At the DFT-r2SCAN level, a neutral aluminum vacancy in NbAlSrO$_5$ (space group C2/c) (periodic cell with 32 atoms) shows a calculated largest energy gap near the Fermi level of 1.864 eV.
According to DD-RSH-CAM, a silver-for-potassium substitution in CoBaKH$_6$ (space group F-43m) (1/8 substitution) has a calculated largest energy gap near the Fermi level of 6.240 eV and a calculated E$_{LUMO}$ − E$_{HOMO}$ of 6.240 eV.
At the DFT-HSE06 level, scheelite-type VScO$_4$ (space group I4$_1$/a) shows a calculated largest energy gap near the Fermi level of 3.979 eV and a calculated E$_{LUMO}$ − E$_{HOMO}$ of 3.979 eV. In the lab, VScO4 (I41/amd) shows an optical gap of 3.49 eV (77 K, lowest band of the luminescence excitation spectrum).
According to DFT-HSE06, In$_3$Hg$_2$Ag$_3$Te$_8$ (space group P-4) has a calculated largest energy gap near the Fermi level of 0.641 eV and a calculated E$_{LUMO}$ − E$_{HOMO}$ of 0.641 eV.